Computed values

| compound | space group | system | method | result | expt. |
|---|---|---|---|---|---|
| ordered Sc0.5Al0.5N | P4/mmm, #123 | (001) in-plane biaxial strain of +1.6% | DD-r²SCANH | theoretical bandgap energy 1.90 eV | - |
| CaIrCu | Imma, #74 | - | PBEsol | lowest Γ-point phonon frequency excluding acoustic modes (imaginary reported as negative) 97.06 cm-1; λe-ph 0.657; 300 K electron mean free path 3.532 nm | - |
| NaLiMgSe2 | P3m1, #156 | - | r²SCAN | theoretical bandgap energy 2.83 eV | - |
| Ta2TiCo9 | P-3m1, #164 | - | MACE-MPA-0 (machine-learned potential) | volume 12.0 Å³/atom | - |
| ZrRhAuZn | I-4m2, #119 | - | PBEsol | average Fermi velocity 1.903 10⁵ m/s; VRH shear modulus G 44.07 GPa; Hill-averaged Young's modulus 122.0 GPa; C11 195.5 GPa; C12 177.1 GPa; C13 142.3 GPa | - |
| L12 FePd3 | - | (110) in-plane biaxial strain of +1.5% | LDA | electronic density of states near the Fermi level (within about 0.2 eV) 1.157 states/eV per atom; average Fermi velocity 2.614 10⁵ m/s; spin polarization around the Fermi energy -54.94 %; largest single-site spin moment (m_max) 3.132 μ_B; strain energy per atom 6.688 meV/atom; mean in-plane stress σ∥ (positive = tensile) 5.334 GPa | unstrained FePd3 (Cu3Au type, Pm-3m): ordered moment 2.73 μB (for Fe, 300 K, neutron diffraction and magnetization) |
| LuAuO2 | P63/mmc, #194 | - | optB88-vdW+U | mh* (harmonic average over directions) 0.744 mₑ | - |
| D022-Mn3Ga | - | uniaxial strain ε = +1% along [001] | r²SCAN+rVV10 | electronic density of states near the Fermi level (within about 0.2 eV) 0.522 states/eV per atom; average Fermi velocity 3.444 10⁵ m/s; spin polarization around the Fermi energy -67.46 %; largest single-site spin moment (m_max) 3.737 μ_B; strain energy per atom 0.479 meV/atom; uniaxial stress (tension positive) 1.243 GPa | unstrained Mn3Ga (I4/mmm): ordered moment 3 μB (powder, for Mn, neutron diffraction) |